## CoRh [P$\bar{6}$m2, hexagonal]
MACE-MPA-0 (machine-learned potential) results
bulk modulus K: 235 GPa

## CHf$_2$Mo$_2$N$_3$ [P$\bar{6}$m2, hexagonal]
PET-MAD-S 1.6 (machine-learned potential) results
bulk modulus K: 276 GPa

## Ag$_5$AuSn$_2$ [Pmm2, orthorhombic]
PET-OMat-S (machine-learned potential) results
bulk modulus K: 78 GPa

## Co$_3$IrSi$_4$ [R3, rhombohedral]
GFN1-xTB (tight binding) results
bulk modulus K: 171 GPa

## Al$_2$O$_6$PbZr [P4/mmm, tetragonal]
SevenNet-0+D3(BJ) (machine-learned potential) results
bulk modulus K: 210 GPa

## alpha-CsI$_3$Pb [Pm$\bar{3}$m, cubic]
vdW-DF2 results
bulk modulus K: 17 GPa
expt.: CsI3Pb (Pnma): bulk modulus = 14 GPa (powder, synchrotron XRD in a diamond anvil cell)

## pyrite-type As$_2$Pd
r2SCAN results
bulk modulus K: 124 GPa

## Cl$_6$InLiTl$_2$ [P4/mmm, tetragonal]
PBEsol results
bulk modulus K: 26 GPa

## CGe$_2$K$_2$S [P3m1, trigonal]
SevenNet-l3i5 (machine-learned potential) results
bulk modulus K: 39 GPa

## InGaN2 [P3m1]
PBE results
bulk modulus K: 139 GPa

## CdCl$_{10}$Cs$_6$Zn [I$\bar{4}$2m, tetragonal]
PET-OMat-S (machine-learned potential) results
bulk modulus K: 10 GPa

## spinel N$_4$Zr$_3$
PBEsol results
remark: doubtful
bulk modulus K: 217 GPa
expt.: N4Zr3 (I-43d): bulk modulus = 213 GPa (equation of state)